{"compound": "Tl₂SrSnTe₄", "space_group": "I-42m, No. 121", "method": "DFT-PBEsol", "remark": "doubtful: the gap is so narrow that the bands may be crossed or inverted", "theoretical bandgap [eV]": 0.04}
{"compound": "WMoRuNi", "space_group": "Pmm2, No. 25", "method": "DFT-PBEsol", "a-axis length [Å]": 2.738, "b-axis length [Å]": 4.304, "lattice parameter c [Å]": 4.652, "ρ_calc [g/cc]": 13.32, "mean NN distance [Å]": 2.636}
{"compound": "ordered Cu₂ZnSnSe₀.₅S₃.₅", "space_group": "Pm, No. 6", "method": "DFT-PBEsol", "formation energy from the elements [eV/atom]": -0.47}
{"compound": "trirutile-type MgBi₂O₆", "system": "+1% uniaxial deformation along [001]", "method": "optB88-vdW", "volume [A^3/atom]": 13.5}
{"compound": "ScB₂", "space_group": "P6/mmm, No. 191", "system": "constrained to the AlB₂ lattice", "method": "DFT-r2SCAN", "DOS within ~0.2 eV of E_F [states/eV per atom]": 0.245, "mean Fermi speed [10⁵ m/s]": 6.792}
{"compound": "CaPdRhP₂", "space_group": "I-4m2, No. 119", "method": "PET-OMat-S (machine-learned potential)", "minimum optical phonon frequency ω_min at the Γ point (imaginary modes negative) [cm-1]": 53.85}
{"compound": "ordered TiPtGe₀.₅Si₀.₅", "space_group": "R3m, No. 160", "method": "DFT-r2SCAN", "total (electronic + ionic) dielectric constant": 22.0}
{"compound": "Al2Tl2OSe3", "space_group": "P3m1", "method": "DFT-r2SCAN", "ρ_calc [g/cc]": 7.189, "mean NN distance [Å]": 2.594, "a-axis length [Å]": 3.588, "lattice parameter c [Å]": 14.82, "⟨d⟩ from the O site to its 3 NNs [Å]": 2.248}
{"compound": "Ti₂MoB₆", "space_group": "P6/mmm, No. 191", "method": "DFT-HSE06", "DOS within ~0.2 eV of E_F [states/eV per atom]": 0.280}
{"compound": "Ca₂PF", "space_group": "Pmmn, No. 59", "system": "+3% biaxial strain parallel to (001)", "method": "r²SCAN+D3(BJ)", "volume [A^3/atom]": 21.5}
{"compound": "WTi", "space_group": "Fd-3m, No. 227", "method": "DFT (LDA)", "volume [A^3/atom]": 15.3}
{"compound": "BaAsF", "space_group": "Cmcm, No. 63", "system": "+2% biaxial strain parallel to (001)", "method": "HSEsol+SOC", "volume [A^3/atom]": 24.2}
{"compound": "MgNi₂Cu₃", "space_group": "P6/mmm, No. 191", "method": "PET-OMat-S (machine-learned potential)", "volume [A^3/atom]": 13.4}
{"compound": "NaLi₂As", "space_group": "R3m, No. 160", "method": "DFT-PBEsol", "formation energy from the elements [eV/atom]": -0.55}
{"compound": "CoSn₂I₆", "space_group": "C2/m, No. 12", "method": "PBEsol+SOC", "highest spin moment of any atom [μ_B]": 2.245, "largest absolute orbital contribution to an atom's magnetic moment [μ_B]": 0.306}
{"compound": "Pd₃CoAg₂", "space_group": "P4/mmm, No. 123", "method": "EAM (force field)", "highest Γ-point phonon frequency of the simulation cell [cm-1]": 245.3}
{"compound": "Ta₄Au", "space_group": "Fmmm, No. 69", "system": "-2% biaxial strain parallel to (010)", "method": "DFT-r2SCAN", "remark": "without LO-TO splitting", "highest Γ-point phonon frequency [cm-1]": 180}
{"compound": "ordered ZrS₁.₅Se₀.₅", "space_group": "C2/m, No. 12", "method": "GW (G0W0 from PBEsol)", "theoretical bandgap [eV]": 1.31}
{"compound": "TiAl₂", "space_group": "P2/m, No. 10", "measured": "TiAl2 (Cmmm): volume 16.09 Å³/atom (diffraction)", "method": "DFT-PBEsol", "volume [A^3/atom]": 15.9}
{"compound": "Zn2HfSnO6", "space_group": "R3", "method": "DFT-PBEsol", "volume [A^3/atom]": 11.4}
{"compound": "ordered Ba₀.₇₅Sr₀.₂₅", "space_group": "Pmm2, No. 25", "method": "DFT-r2SCAN", "volume [A^3/atom]": 63.7}
{"compound": "cubic CaSiO₃ perovskite", "space_group": "Pm-3m, No. 221", "method": "r²SCAN+D3(BJ)", "remark": "without LO-TO splitting", "highest Γ-point phonon frequency [cm-1]": 754}
{"compound": "LaCo₃Pd₂", "space_group": "Cmmm, No. 65", "system": "-2% uniaxial deformation along [010]", "method": "DFT-r2SCAN", "net spin moment [μB per atom]": 0.85}
{"compound": "Al₆P₅As", "space_group": "P-4m2, No. 115", "method": "SOGGA11", "m_h* (harmonic average over directions) [m₀]": 0.333, "arithmetic mean of the Voigt and Reuss shear moduli [GPa]": 39.41, "E_VRH [GPa]": 102.7, "elastic stiffness coefficient c11 [GPa]": 148.3, "elastic stiffness coefficient c12 [GPa]": 42.60}
{"compound": "calcite (CaCO₃)", "system": "+2.25% biaxial strain parallel to (10-10)", "method": "evGW0@r²SCAN", "theoretical min. direct gap [eV]": 8.651}
{"compound": "HfZrO4", "space_group": "Pmn21", "method": "DFT-PBEsol", "highest Γ-point phonon frequency of the simulation cell [cm-1]": 683.9, "mixing energy relative to HfO₂ and ZrO₂ in the Pnma structure [meV atom⁻¹]": 0.232}
{"compound": "chalcopyrite CdGeP₂", "system": "biaxially strained by +1% in the (001) plane, cell otherwise fixed", "method": "PET-OMat-S (machine-learned potential)", "strain energy per atom [meV atom⁻¹]": 2.015, "average in-plane normal stress (+ tensile, − compressive) [GPa]": 1.361}
{"compound": "MgRuO4", "space_group": "P2/c", "method": "optB86b-vdW", "remark": "doubtful: it includes the strain energy of another functional's geometry", "formation energy from the elements [eV/atom]": -1.66}
{"compound": "Cr₂MoFe", "space_group": "R-3m, No. 166", "method": "DFT (LDA)", "DOS within ~0.4 eV of E_F [states/eV per atom]": 1.356, "highest spin moment of any atom [μ_B]": 1.591}
{"compound": "Fe3CoNi2", "space_group": "P4/mmm", "method": "LDA+SOC", "DOS within ~0.2 eV of E_F [states/eV per atom]": 1.289, "highest spin moment of any atom [μ_B]": 2.394, "largest absolute orbital contribution to an atom's magnetic moment [μ_B]": 0.054}
{"compound": "ZrMg₂Ga", "space_group": "I4/mmm, No. 139", "method": "DFT-r2SCAN", "remark": "without LO-TO splitting", "highest Γ-point phonon frequency [cm-1]": 314}
{"compound": "La₂Ag₄ZnIn₃", "space_group": "Amm2, No. 38", "method": "DFT-HSE06", "remark": "doubtful: the cell and its end members may not have kept one structure", "mixing energy relative to LaAg₂Zn₂ and LaAg₂In₂ in the I4/mmm structure [meV atom⁻¹]": -6.314}